DFT results

| formula | space group | system | theory | remark | result | experiment |
|---|---|---|---|---|---|---|
| L12 VPd3 | - | point defect Be_Pd, 1 in 24 | PBEsol | - | substitution energy E_sub 0.20 eV | - |
| K2B2ZrO6 | R-3m | Sr substituting for K, 1 in 8 | HSE06 | - | computed maximum bandgap in the neighbourhood of the Fermi energy 4.783 eV; computed ε(lowest unoccupied) − ε(highest occupied) 0.356 eV; net spin magnetisation per cell 1 μ_B; largest single-site spin moment (m_max) 0.631 μ_B | - |
| Li2AuSn2 | I4_1/amd | - | r2SCAN | - | near-Fermi-level density of states (DOS, window half-width ≈ 0.2 eV) 0.258 states/eV per atom | - |
| TiAu3Zn2 (110) | P4/mmm | 4.3 Å film | HSE06 | - | near-Fermi-level density of states (DOS, window half-width ≈ 0.2 eV) 0.373 states/eV per atom; DOS spin polarization near E_F 2.91 %; largest single-site spin moment (m_max) 1.289 μ_B | - |
| dihafnium nitride (Hf2N) | Pnnm | (001) surface, 4.8 Å film | optB88-vdW | doubtful: it includes the strain energy of another functional's geometry | E_surf 2.48 J/m² | - |
| W3Ru | Pm-3n | point defect Zr_W, 1 in 24 | r2SCAN | - | substitution energy E_sub -0.21 eV | - |
| Hf3Zr3In | P6_3/m | point defect Ti_Zr, 1 in 12 | HSE12s | - | near-Fermi-level density of states (DOS, window half-width ≈ 0.4 eV) 0.753 states/eV per atom | - |
| MgCd4S2Se3 | Cm | - | r2SCAN | - | computed maximum bandgap in the neighbourhood of the Fermi energy 1.344 eV; computed ε(lowest unoccupied) − ε(highest occupied) 1.344 eV | - |
| Ta4In (001) | I4/m | 6.9 Å film | WC | - | computed VBM–CBM gap 0.00 eV | - |
| SrSi2-type barium disilicide | - | point defect Ta_Ba, 12.5% Ta | HSE06 | - | computed ε(lowest unoccupied) − ε(highest occupied) 0.000 eV | - |
| La2Au3AgSi4 | P-4m2 | point defect In_Au (5-fold site), 1 in 12 | r2SCAN | - | substitution energy E_sub 1.38 eV | - |
| ilmenite-type magnesium metastannate | R-3 | - | PBEsol | - | mean atomic volume 11.3 A^3/atom | - |
| NiCu3 | C2/m | neutral point defect O_i, 32-atom cell | r2SCAN | - | maximum host-atom displacement Δr_max 0.178 Å | - |
| ordered Ga0.5Al0.5Cl2 | P2_1/c | - | LDA | - | computed minimum direct energy gap 4.208 eV | - |
| FeIr3 | P4/mmm | point defect W_Fe, 1 in 8 | HISS | - | near-Fermi-level density of states (DOS, window half-width ≈ 0.4 eV) 0.569 states/eV per atom; DOS spin polarization near E_F 4.29 %; net spin magnetisation per cell 4.233 μ_B; largest single-site spin moment (m_max) 3.782 μ_B | - |
| YPo (001) | Fm-3m | 6.2 Å film | PBEsol | - | near-Fermi-level density of states (DOS, window half-width ≈ 0.2 eV) 0.655 states/eV per atom | - |
| RhGa3 (100) | P4_2/mnm | 16.2 Å film | r2SCAN+SOC | doubtful: it includes the strain energy of another functional's geometry | E_surf 1.43 J/m² | - |
| Ba3Ag8Ga3 | P-1 | neutral point defect V_Ag (next to 4 Ag, 5 Ba and 1 Ga), 28-atom cell, from the pure elements | PET-OMat-S (machine-learned potential) | - | defect formation energy 0.41 eV | - |
| Sc2Au3In | P-3m1 | neutral point defect In_Sc (next to 8 Au, 3 In and 3 Sc), 36-atom cell, from the pure elements | HSE06 | doubtful: it includes the strain energy of another functional's geometry | defect formation energy 1.69 eV | - |
| RhGeTe | Pbca | (001) surface, 11.5 Å film | HSE06 | - | electron affinity 4.75 eV | - |
| ordered Cd0.25Zn0.75S0.5Se0.5 | Cm | point defect In_Cd, 1 in 4 | HSE06 | doubtful: it includes the strain energy of another functional's geometry | substitution energy E_sub 1.56 eV | - |
| MgYPt4Al2 | - | (11-20) film, about 9 Å thick (on the ordered crystal's own axes) | r2SCAN | - | near-Fermi-level density of states (DOS, window half-width ≈ 0.2 eV) 0.402 states/eV per atom | - |
| IrSn2 | Fm-3m | - | rev-vdW-DF2 | - | near-Fermi-level density of states (DOS, window half-width ≈ 0.4 eV) 0.452 states/eV per atom | - |
| ordered Cd0.625Zn0.375S | P3m1 | neutral point defect V_Cd (site 4 of 5), 48-atom cell, from the pure elements | LDA | doubtful: it includes the strain energy of another functional's geometry | defect formation energy 4.00 eV | - |
| Ru2CuAl3 | Cmmm | (010) surface, 18.7 Å film | vdW-DF-cx | doubtful: it includes the strain energy of another functional's geometry | E_surf 2.43 J/m² | - |
| Cs2SnCl4Br2 (100) | I4/mmm | 15.0 Å film | LDA | - | electron affinity 4.82 eV | - |
| sodium diselenide (NaSe) | P6_3/mmc | (11-20) surface, 9.3 Å film | HSE06 | - | electron affinity 3.01 eV | - |
| LaBiFe2O6 | R32 | - | HSE06 | doubtful | computed VBM–CBM gap 1.91 eV | LaBiFe2O6 (orthorhombic perovskite, Pnma): band gap = 2.17 eV (ceramic, UV-Vis-NIR diffuse reflectance) |
| L12 AuCu3 | Pm-3m | point defect Ca_Cu, 1 in 24 | HSE06 | - | near-Fermi-level density of states (DOS, window half-width ≈ 0.4 eV) 0.247 states/eV per atom | - |
| Cs5HF4 | I4/m | (110) surface, 20.1 Å film | PET-MAD-S 1.6 (machine-learned potential) | - | E_surf 0.24 J/m² | - |
| WSTe | - | point defect In_W (6-fold site) in a sheet, 1 in 12 | HSE06 | doubtful: it includes the strain energy of another functional's geometry | substitution energy E_sub 3.48 eV | - |
| indium antimonide (InSb) | P4_2/mnm | (110) surface, 8.4 Å film | PBEsol | - | E_surf 0.84 J/m² | - |